First-principles data

rhombohedral Ta<sub>2</sub>PtAl<sub>3</sub> (R-3m)
functional: MACE-MPA-0 (machine-learned potential)
remark: without LO-TO splitting
highest optical phonon frequency at Γ: 451 cm^-1

orthorhombic YSc<sub>3</sub>In<sub>2</sub>N<sub>6</sub> (Amm2), biaxially strained by -1.2% in the (001) plane
functional: r2SCAN meta-GGA
d<sub>max</sub> from In to its first coordination shell: 2.460 angstrom
ε<sub>⊥</sub> (normal to the (001) plane): 0.995 %

tetragonal FePdPt<sub>2</sub>Ni<sub>4</sub> (P-4m2)
functional: DFT (PBEsol)
unit cell dimension a: 3.654 angstrom
c-axis length: 14.76 angstrom
crystallographic density D<sub>x</sub>: 13.26 g/cm3
mean nearest-neighbour distance: 2.557 angstrom
minimum first-shell distance around Ni: 2.532 angstrom
d<sub>max</sub> from Ni to its first coordination shell: 2.676 angstrom

wurtzite ZnTe (P6<sub>3</sub>mc), biaxially strained by -1.5% in the (11-20) plane
functional: TASK
average electron effective mass: 0.22 mₑ
expt.: unstrained ZnTe (F-43m): electron mass 0.116 m_e (magneto-optical)

1T-SiTe2 (P-3m1), +2.4% uniaxial strain along [1-100]
functional: r2SCAN+D3(BJ)
DOS within ~0.2 eV of E<sub>F</sub>: 0.396 states/eV per atom
average electron speed at the Fermi level: 4.955 10⁵ m/s
strain-induced change in total energy: 2.690 meV/atom
axial stress under uniaxial loading (tensile positive): 1.371 GPa

rock-salt GeSe (Fm-3m), at 2 gigapascals
functional: DFT-LDA
arithmetic mean of the Voigt and Reuss shear moduli: 50.61 GPa
modulus of elasticity (Hill average): 124.5 GPa
single-crystal elastic constant C11: 209.3 GPa
single-crystal elastic constant C12: 10.51 GPa
single-crystal elastic constant C44: 31.04 GPa
Hill-averaged Poisson ratio: 0.230

tetragonal CaMnO<sub>2</sub> (P4/mmm)
functional: DFT (PBEsol)
remark: not the ground state
calculated band gap: 0.00 eV

RbNa5As2 (Immm), -0.5% biaxial strain in the (010) plane
functional: HSE06 hybrid DFT
calculated minimum direct band gap: 0.345 eV
strain-induced change in total energy: 0.312 meV/atom
average in-plane stress (tensile positive): -0.180 GPa

tetragonal UBi<sub>2</sub> (P4/nmm)
functional: rVV10
remark: not the ground state
V/N: 31.4 Å³/atom
expt.: volume 29.33 Å³/atom (diffraction)

orthorhombic Mn<sub>2</sub>W<sub>3</sub>Sn (Cmmm)
functional: DFT (PBEsol)
calculated band gap: 0.00 eV

orthorhombic inverse perovskite Ca<sub>3</sub>SiO (Pnma), at 1.5 gigapascals
functional: HSE06 hybrid DFT
unit cell dimension a: 6.604 angstrom
lattice parameter b: 9.350 angstrom
c-axis length: 6.624 angstrom
crystallographic density D<sub>x</sub>: 2.668 g/cm3
mean nearest-neighbour distance: 2.495 angstrom
minimum first-shell distance around Si: 3.089 angstrom
expt.: Ca3SiO (Pnma): a = 6.666, b = 9.426, c = 6.676 Å (diffraction, on the paper's own axes)

Zr3MnPd4 (P4/mmm)
functional: MS-PBEl
DOS within ~0.2 eV of E<sub>F</sub>: 0.572 states/eV per atom

rhombohedral Mg<sub>2</sub>Ti<sub>3</sub>GaO<sub>8</sub> (R-3m), at the lattice parameters of Mg<sub>2</sub>Al<sub>3</sub>GaO<sub>8</sub>
functional: r2SCAN meta-GGA
DOS within ~0.4 eV of E<sub>F</sub>: 0.415 states/eV per atom

β-HgS, uniaxial strain ∥ [110]: +3.6%
functional: DFT-LDA
strain-induced change in total energy: 4.401 meV/atom
axial stress under uniaxial loading (tensile positive): 1.686 GPa

tetragonal Sr<sub>4</sub>MgSe<sub>5</sub> (I4/mmm), at the lattice parameters of Sr<sub>4</sub>MgS<sub>5</sub>
functional: DFT (PBEsol)
calculated band gap: 1.55 eV

triclinic C<sub>2</sub>H<sub>5</sub>N<sub>11</sub>O<sub>2</sub> (P-1), at 3 gigapascals
functional: rVV10
remark: doubtful
average electron effective mass: 7.58 mₑ

tetragonal Rh<sub>6</sub>CoNiAl<sub>8</sub> (I4/mmm), biaxially strained by -1.5% in the (001) plane
functional: DFT (PBEsol)
V/N: 12.6 Å³/atom

monoclinic TiV<sub>2</sub>NbO<sub>8</sub> (P2/m), at 2.5 gigapascals
functional: MS-B86bl
net spin moment: 0.25 μ_B/atom

monoclinic ordered Sr<sub>0.2</sub>Ba<sub>0.8</sub>O (C2/m)
functional: MACE-MPA-0 (machine-learned potential)
bulk modulus K: 64 GPa

hexagonal Xe (P6<sub>3</sub>/mmc)
functional: HSE06+D3
average electron effective mass: 0.45 mₑ

tetragonal La<sub>2</sub>GaO<sub>2</sub> (I4/mmm)
functional: MACE-MPA-0 (machine-learned potential)
V/N: 22.7 Å³/atom

tetragonal RbCuCoTe<sub>2</sub> (I-4m2)
functional: MACE-MPA-0 (machine-learned potential)
single-crystal elastic constant C44: 12.20 GPa
Hill-averaged Poisson ratio: 0.254
polycrystalline longitudinal elastic wave velocity v<sub>l</sub>: 2.622 km/s
polycrystalline shear wave velocity: 1.505 km/s
Debye temperature from elastic constants: 164.4 K

monoclinic ordered Hf<sub>0.25</sub>Ti<sub>0.75</sub>O<sub>2</sub> (Cm), +2% equibiaxial strain in (100), other strain components zero
functional: DFT (PBEsol)
strain-induced change in total energy: 11.96 meV/atom
average in-plane stress (tensile positive): 7.887 GPa

trigonal ordered PbSe<sub>0.8</sub>Te<sub>0.2</sub> (P3m1)
functional: PET-OMat-S (machine-learned potential)
ΔH<sub>f</sub>: -0.45 eV per atom